Experiment gives CuI (F-43m) a volume of 27.74 Å³/atom (diffraction).
Task: estimate the r²SCAN+D3(BJ) result for γ-CuI.
Answer: V/N 26.7 Å³ per atom

Q: What does DFT (r2SCAN) give for CdI2Cl [C2] (remark: doubtful: it relaxed to a cell whose proportions differ from the given one's by over 8%)?
A: The V/N is 41.0 Å³ per atom.

Q: What does DFT (r2SCAN) give for Ti2NbCu6 intermetallic [P6/mmm]?
A: The V/N is 13.2 Å³ per atom.

Task: estimate the BEEF-vdW result for NaKZnS2 (sodium potassium zinc sulfide) [P3m1].
Answer: V/N 25.8 Å³ per atom

Task: estimate the mBEEF result for HfPd6Zn intermetallic [P4/mmm] (+1.5% biaxial strain in the (001) plane).
Answer: V/N 15.0 Å³ per atom

Task: estimate the PET-OMat-S (machine-learned potential) result for half-Heusler HfRhBi.
Answer: V/N 22.1 Å³ per atom

When Ta3S2 (Aem2) is measured, the volume is 18.05 Å³/atom (diffraction).
Q: What does vdW-DF-cx give for Ta3S2 [I4/mmm]?
A: The V/N is 16.4 Å³ per atom.

In the lab, unstrained Li2O (Fm-3m) shows a volume of 8.18 Å³/atom (diffraction).
Task: estimate the DFT (r2SCAN) result for Li2O [Fm-3m] (+2.4% biaxial strain in the (110) plane).
Answer: V/N 8.3 Å³ per atom

Q: What does DFT (LDA) give for Ba2CdWO6 (barium cadmium tungsten oxide) [I4/m]?
A: The V/N is 14.0 Å³ per atom.

Q: What does hybrid DFT (HSE06) give for NiZn2 [P-3m1]?
A: The V/N is 13.1 Å³ per atom.

Q: What does rVV10 give for Ge2TeSe3 [P-3m1]?
A: The V/N is 24.4 Å³ per atom.

Task: estimate the HISS+SOC result for Au2GeSb [R3m].
Answer: V/N 21.5 Å³ per atom